{"compound": "orthorhombic barium monosilicide (BaSi)", "space_group": "Cmcm", "method": "DFT-PBEsol", "remark": "without LO-TO splitting", "highest Γ-point phonon frequency [cm-1]": 349}
{"compound": "tetragonal AgCu₂Ga", "space_group": "P4/mmm", "method": "hybrid DFT (HSE06)", "remark": "doubtful: it relaxed to a cell whose proportions differ from the given one's by over 8%; without LO-TO splitting", "highest Γ-point phonon frequency [cm-1]": 203}
{"compound": "orthorhombic Na₂AgCl₃", "space_group": "Immm", "system": "-1% biaxial strain in the (001) plane", "method": "DFT (r2SCAN)", "remark": "without LO-TO splitting", "highest Γ-point phonon frequency [cm-1]": 210}
{"compound": "tetragonal Hf₂IrAg", "space_group": "P4/mmm", "method": "MACE-MPA-0 (machine-learned potential)", "remark": "without LO-TO splitting", "highest Γ-point phonon frequency [cm-1]": 157}
{"compound": "rhombohedral Ga₂CO", "space_group": "R-3m", "system": "on the lattice of Al2CO", "method": "MACE-MPA-0 (machine-learned potential)", "remark": "without LO-TO splitting", "highest Γ-point phonon frequency [cm-1]": 599}
{"compound": "CsAgC2", "space_group": "P4/mmm", "expt.": "CsAgC2 (P42/mmc): highest zone-centre phonon = 1965 cm⁻¹ (powder, Raman)", "method": "DFT (LDA)", "remark": "without LO-TO splitting", "highest Γ-point phonon frequency [cm-1]": 2024}
{"compound": "trigonal Hf₃SSe₄Te", "space_group": "P3m1", "system": "+0.5% uniaxial strain along [11-20]", "method": "rVV10", "remark": "without LO-TO splitting", "highest Γ-point phonon frequency [cm-1]": 280}
{"compound": "monoclinic CsHF", "space_group": "C2/m", "system": "+1.5% uniaxial strain along [100], other dimensions held", "method": "DFT (r2SCAN)", "remark": "without LO-TO splitting", "highest Γ-point phonon frequency [cm-1]": 4233}
{"compound": "A15 V₃Ir", "space_group": "Pm-3n", "system": "+0.75% shear strain between [001] and [110]", "method": "DFT (r2SCAN)", "remark": "doubtful: the differences between the cells may be largely numerical noise or rounding; without LO-TO splitting", "highest Γ-point phonon frequency [cm-1]": 345}
{"compound": "tetragonal Ga₄Al₂P₃As₃", "space_group": "P-4m2", "method": "DFT-PBEsol", "remark": "without LO-TO splitting", "highest Γ-point phonon frequency [cm-1]": 431}
{"compound": "tetragonal BCl", "space_group": "P4₂/nmc", "system": "at 1 GPa", "expt.": "BCl (P42/nmc) at ambient pressure: highest zone-centre phonon = 1302 cm⁻¹ (Raman and infrared spectroscopy)", "method": "rVV10", "remark": "without LO-TO splitting", "highest Γ-point phonon frequency [cm-1]": 1348}
{"compound": "B8 aluminium arsenide", "system": "+1% uniaxial strain along [0001]", "expt.": "unstrained AlAs (zinc blende, F-43m): highest zone-centre phonon = 363 cm⁻¹ (Raman)", "method": "PET-OMat-S (machine-learned potential)", "remark": "without LO-TO splitting", "highest Γ-point phonon frequency [cm-1]": 313}
{"compound": "tetragonal nickel monoxide (NiO)", "space_group": "P4₂/mmc", "expt.": "NiO (R-3m): highest zone-centre phonon = 398.6 cm⁻¹ (295 K, infrared reflectivity)", "method": "DFT-PBEsol", "remark": "without LO-TO splitting", "highest Γ-point phonon frequency [cm-1]": 671}
{"compound": "trigonal AsSeCl", "space_group": "P3m1", "method": "r2SCAN+D3(BJ)", "remark": "without LO-TO splitting", "highest Γ-point phonon frequency [cm-1]": 281}
{"compound": "rhombohedral GaAlSb₂", "space_group": "R3m", "method": "DFT (r2SCAN)", "remark": "without LO-TO splitting", "highest Γ-point phonon frequency [cm-1]": 322}
{"compound": "niobium gallium carbide MAX phase", "method": "PET-OMat-S (machine-learned potential)", "remark": "without LO-TO splitting", "highest Γ-point phonon frequency [cm-1]": 630}